According to PET-MAD-S 1.6+D3(BJ) (machine-learned potential), trigonal Se (P3221) (+2.4% biaxial strain in the (0001) plane) (remark: doubtful: it relaxed to a cell whose proportions differ from the given one's by over 8%) has a volume per atom of 28.7 Å3/atom. Experimentally, unstrained Se (P3121) has a volume of 26.10 Å³/atom (diffraction).